Calculated properties

With HSE06@PBE, we obtain for AlGa3N4 (space group Pmc21) a computed bandgap of 3.47 eV. Experiment gives Al0.25Ga0.75N (alloy, amorphous) an optical gap of 4.1 eV (film, from transmission cutoff near 300 nm, UV-visible transmission).
With HSE06@PBE, we obtain for the (11-20) surface plane of B4 magnesium selenide (6.3 Å thick film) a computed bandgap of 3.73 eV. In the lab, bulk MgSe (zinc blende, F-43m) shows a band gap of 4.05 eV (300 K).
With DFT-r2SCAN, we obtain for the (001) surface of Hf3CN2 (space group Immm) (14.5 Å film) a computed bandgap of 0.00 eV.
Calculations on VMgLiO4 (space group Cmcm) with PBE0 yield a computed bandgap of 5.68 eV. In experiments on it, the band gap is 3.43 eV (powder, UV-Vis diffuse reflectance).